{"compound": "Cr7Ge", "space_group": "Pm-3", "method": "DFT-r2SCAN", "density of electronic states g(E) within roughly 0.2 eV on either side of the Fermi level [states/eV per atom]": 0.762, "G_H [GPa]": 116.9, "VRH Young's modulus [GPa]": 304.6, "elastic constant C11 [GPa]": 496.6, "elastic constant C12 [GPa]": 138.8, "elastic constant C44 [GPa]": 87.29}
{"compound": "Ta6CuAu", "space_group": "P4/mmm", "system": "on the lattice of Ta6AgAu", "method": "DFT-PBEsol", "density of electronic states g(E) within roughly 0.4 eV on either side of the Fermi level [states/eV per atom]": 0.893}
{"compound": "ScIn3N4", "space_group": "P-43m", "method": "DFT-HSE06", "bulk modulus B [GPa]": 145}
{"compound": "C20F14N4", "space_group": "P-1", "system": "at 3 GPa", "method": "rVV10", "remark": "doubtful", "conduction-band effective mass [m0]": 4.62}
{"compound": "MgZrCoIn", "space_group": "F-43m", "method": "optB86b-vdW", "remark": "without LO-TO splitting", "highest Γ-point phonon frequency [cm-1]": 310}
{"compound": "Mn2SiGe", "space_group": "P21", "measured": "MnSi0.5Ge0.5 (alloy, B20 cubic chiral, P213): saturation moment per atom 0.5 μB (high-field magnetization)", "method": "DFT-r2SCAN", "total magnetic moment per atom [Bohr magnetons per atom]": 1.1}
{"compound": "SrRh2SiGe", "space_group": "I4mm", "method": "PET-MAD-S 1.6 (machine-learned potential)", "remark": "without LO-TO splitting", "highest Γ-point phonon frequency [cm-1]": 357}
{"compound": "Mg3Y3RhCuZn", "space_group": "P-6", "method": "DFT-PBEsol", "mean atomic volume [Å^3/atom]": 21}
{"compound": "In3Al2Sb5", "space_group": "R3m", "method": "DFT-HSE06", "calculated band gap [eV]": 0.9}
{"compound": "FeNi3S4", "space_group": "P-43m", "method": "DFT-PBEsol", "density of electronic states g(E) within roughly 0.2 eV on either side of the Fermi level [states/eV per atom]": 0.581, "spin polarisation in the vicinity of the Fermi level [%]": 49.91, "G_H [GPa]": 28.38, "VRH Young's modulus [GPa]": 72.64, "elastic constant C11 [GPa]": 106.6, "elastic constant C12 [GPa]": 29.12}
{"compound": "C4Cl3CoO4Ge", "space_group": "R3", "method": "rev-vdW-DF2", "conduction-band effective mass [m0]": 2.61}
{"compound": "Ba2CuO3", "space_group": "Immm", "system": "+2.4% uniaxial strain along [010], other dimensions held", "method": "DFT-PBEsol", "calculated band gap [eV]": 0.0}
{"compound": "Ag3AsS4 (silver tetrathioarsenate)", "space_group": "Pmn21", "system": "P = 2 GPa", "method": "DFT-HSE06", "calculated band gap [eV]": 1.8}
{"compound": "Ag4Cd2SiGeS8", "space_group": "Pm", "system": "+1% biaxial strain in the (001) plane", "method": "DFT-r2SCAN", "mean atomic volume [Å^3/atom]": 23}
{"compound": "TiSe2 (titanium(IV) selenide)", "space_group": "R3m", "method": "DFT-r2SCAN", "density of electronic states g(E) within roughly 0.2 eV on either side of the Fermi level [states/eV per atom]": 0.497, "mean Fermi speed [10⁵ m/s]": 1.377}
{"compound": "CdMn3Se2Te2", "space_group": "R3m", "system": "at 0.5 GPa", "method": "DFT-HSE06", "remark": "not the ground state", "mean atomic volume [Å^3/atom]": 30}
{"compound": "AlFeNi2C", "space_group": "P4/mmm", "method": "RPA@PBEsol", "remark": "doubtful: it includes the strain energy of another functional's geometry", "formation energy per atom [eV atom⁻¹]": -0.1}
{"compound": "6R-tantalum(IV) selenide", "system": "ε_biax = +1% in the (0001) plane", "measured": "unstrained TaSe2 (phase not stated): band gap 0 eV (a metal, no gap)", "method": "rVV10", "calculated band gap [eV]": 0.0}
{"compound": "CoTi2S4", "space_group": "C2/m", "system": "P = 6 GPa", "method": "DFT-r2SCAN", "mean atomic volume [Å^3/atom]": 15}
{"compound": "P3Cl14Br", "space_group": "I4/m", "method": "PET-OMAD-S+D3(BJ) (machine-learned potential)", "remark": "without LO-TO splitting", "highest Γ-point phonon frequency [cm-1]": 610}
{"compound": "CoRu5Sn6", "space_group": "C2/m", "system": "ε_biax = +1.2% in the (001) plane", "method": "DFT-PBEsol", "longest center-to-vertex distance in the Ru coordination polyhedron [Å]": 2.847, "lattice strain perpendicular to the (001) planes [%]": -1.473}
{"compound": "Ni8Ag", "space_group": "I4/mmm", "method": "MACE-MPA-0 (machine-learned potential)", "lowest Γ-point phonon frequency excluding acoustic modes (imaginary reported as negative) [cm-1]": 126.2}
{"compound": "FeGaAl", "space_group": "I4mm", "method": "DFT-r2SCAN", "formation energy per atom [eV atom⁻¹]": -0.1}
{"compound": "CaWMnP2", "space_group": "I-4m2", "method": "DFT-PBEsol", "lattice constant a [Å]": 3.918, "c [Å]": 10.51, "theoretical density [g/cm³]": 7.014, "average distance from each atom to its closest neighbor [Å]": 2.507, "smallest first-neighbour distance of tungsten [Å]": 2.369, "longest center-to-vertex distance in the W coordination polyhedron [Å]": 2.369}
{"compound": "C8H26Al2N4", "space_group": "P-1", "system": "P = 4.5 GPa", "method": "HSE06+D3", "longest center-to-vertex distance in the H coordination polyhedron [Å]": 1.572, "volume strain ε_V [%]": -19.38}
{"compound": "Sc6Ru4FeCo", "space_group": "P4/mmm", "method": "DFT-HSE06", "density of electronic states g(E) within roughly 0.4 eV on either side of the Fermi level [states/eV per atom]": 0.416, "spin polarisation in the vicinity of the Fermi level [%]": -14.16, "maximum local spin moment [μ_B]": 3.070}
{"compound": "Gd6TaO12", "space_group": "R-3", "method": "DFT-r2SCAN", "remark": "doubtful: it includes the strain energy of another functional's geometry", "formation energy per atom [eV atom⁻¹]": -3.6}
{"compound": "AsSe2", "space_group": "C2", "method": "r2SCAN+D3(BJ)", "mean atomic volume [Å^3/atom]": 26}
{"compound": "B2 MnPd", "system": "ε_biax = -2.4% in the (001) plane", "method": "PET-OMat-S (machine-learned potential)", "remark": "not the ground state", "total energy per atom referenced to zero strain [meV/atom]": -1.298, "direction-averaged in-plane stress σ_ip (positive for tension) [GPa]": 0.273}
{"compound": "SeOH2", "space_group": "Pca21", "system": "P = 4.5 GPa", "method": "HSE06+BSE", "refractive index at 589 nm including excitonic effects": 2.464}
{"compound": "CuAs2PtO6", "space_group": "R3", "method": "DFT-PBEsol", "theoretical density [g/cm³]": 6.604, "average distance from each atom to its closest neighbor [Å]": 1.903, "lattice constant a [Å]": 5.479, "c [Å]": 14.64, "mean As-site bond distance (CN = 6) [Å]": 2.298}
{"compound": "CaYLi2Sn2", "space_group": "P-3m1", "method": "HSE12s", "mean atomic volume [Å^3/atom]": 24}